Bi2MgPtO6 (P2_1/c, #14) | HSE06 | calculated direct band gap 3.00 eV | density ρ 9.68 g cm⁻³ | E_hull (compound itself excluded from the hull) 33 meV atom⁻¹
TlBa2IrNb2O9 (R-3m, #166) | HSE06 | calculated direct band gap 2.40 eV | calculated band gap with SOC 2.13 eV
TiTaAl2(112) (I4/mmm, #139) | PBEsol | E_vac − E_F 4.5 eV
Y6N7 (P4/mmm, #123) | r²SCAN (remark: the magnetic order is undecided) | largest local moment 0.18 μ_B | saturation magnetization 0.06 T | abs(P(E_F)) 41 % | min(E_non-FM) − E_FM 0.0 meV per magnetic atom
Tm3YBi4 (Pm-3m) | r²SCAN (remark: 4f moments left out) | net spin moment 0.0 μB/atom
Zn4BeS5 (I-4m2) | HSE06 | calculated direct band gap 3.76 eV
Cs3Rb3Sr4Nb2O12 (C2/m) | an estimate of Ce³⁺'s light (PBEsol ΔSCF and a learned potential's force constants) | Ce(III) luminescence Stokes shift (est.) 0.46 eV | estimated spectral width of each of the two luminescence bands of trivalent cerium at 300 K 285 meV
Ca(HSO4)2 (P-1), (001) surface | r2SCAN+rVV10 | VBM depth below vacuum 6.6 eV
Cu2CdSiTeSe3(11-2) (Cm, #8) | r²SCAN | specific surface energy 0.4 J/m²
Ti11N13 (Fmmm, #69) | r²SCAN | net spin moment 0.0 μB/atom
NiSi3P4 (I-42m, #121) | r²SCAN | density ρ 3.20 g cm⁻³ | E_hull (compound itself excluded from the hull) -14 meV atom⁻¹ | cohesive energy of the solid 4.32 eV atom⁻¹
Sr19In2Sn19O40 (C2, #5) | HSE06+D3 | mean atomic volume 20 Å3/atom
KBa2PCl2 (P6_3/mmc, #194) | r2SCAN+rVV10 | net spin moment 0.0 μB/atom
SrTa4Ru5 (P4/mmm, #123) | r²SCAN | shear modulus of elasticity 65 GPa | E 173 GPa
Sc3Hf2Pt2Cu3Sn5 (C2, #5) | r²SCAN | net spin moment 0.0 μB/atom
Ti3TaO3N (Amm2, #38) | r²SCAN | bulk modulus B 246 GPa
ZnIn2GeN4 (I-4, #82), oxygen dopant on a nitrogen site | derived from HSE06, and from a hydrogen-like model (on r2SCAN+rVV10's band mass), and from the study of a defect (r2SCAN+rVV10, against HSE06's band edges) | formation energy of the donor in its ionized state for E_F at the bottom of the conduction band 0.27 eV
Zn2AuInTe4 (I-42m, #121) | HSEsol | calculated direct band gap 1.05 eV | calculated band gap with SOC 0.79 eV | density ρ 6.60 g cm⁻³ | E_hull (compound itself excluded from the hull) 6 meV atom⁻¹
Sc2HfO5 (P-1, #2) | r²SCAN | density ρ 5.88 g cm⁻³ | cohesive energy of the solid 7.37 eV atom⁻¹
VPt4Ag3 (R-3m) | r²SCAN | bulk modulus B 175 GPa
Bi4Cu4O4S5 (I4/mmm) | r2SCAN+rVV10 | density ρ 7.66 g cm⁻³ | E_hull (compound itself excluded from the hull) 58 meV atom⁻¹ | cohesive energy of the solid 3.87 eV atom⁻¹ | DOS(E_F) 0.34 per eV per atom
Cu3GaS4 (I-42m, #121) | r²SCAN | density ρ 4.50 g cm⁻³ | E_hull (compound itself excluded from the hull) 0 meV atom⁻¹ | cohesive energy of the solid 3.80 eV atom⁻¹ | DOS(E_F) 0.73 per eV per atom
Bi2Ti2O7 (P4_12_12, #92) | r²SCAN | ΔH_f -2.4 eV atom⁻¹
Pd15Se2 (P-4m2) | r2SCAN+rVV10 | density ρ 10.65 g cm⁻³ | E_hull (compound itself excluded from the hull) 48 meV atom⁻¹ | cohesive energy of the solid 4.30 eV atom⁻¹ | DOS(E_F) 1.05 per eV per atom
tetragonal YTaO4(001) (I4_1/a, #88) | r²SCAN | specific surface energy 1.0 J/m²
Sc6Os6AuGa16 (Fm-3m, #225) | r²SCAN | density ρ 9.32 g cm⁻³ | E_hull (compound itself excluded from the hull) 32 meV atom⁻¹ | cohesive energy of the solid 4.69 eV atom⁻¹ | DOS(E_F) 0.49 per eV per atom
half-Heusler ZrNiSn (F-43m, #216), pair: Sn Zr | PET-OMATPES, in a cluster expansion on structures that the potential relaxed and DFT didn't (remark: or higher) | order–disorder T_c (MLIP cluster expansion) 4000 K | complete disordering temperature (MLIP-based cluster expansion) 4000 K
YHf2ZrN4(01-15) (R-3m, #166) | PBEsol | E_vac − E_F 2.4 eV
WCo2Be (Fm-3m, #225) | r²SCAN | mean atomic volume 11 Å3/atom
HfNb2Al2C2 (P-3m1, #164) | r²SCAN | net spin moment 0.0 μB/atom
BeZnSi2As4 (I-4, #82) | HSE06 | calculated band gap 1.8 eV
pyrochlore Hg2Sb2O7 | SCAN | net spin moment 0.0 μB/atom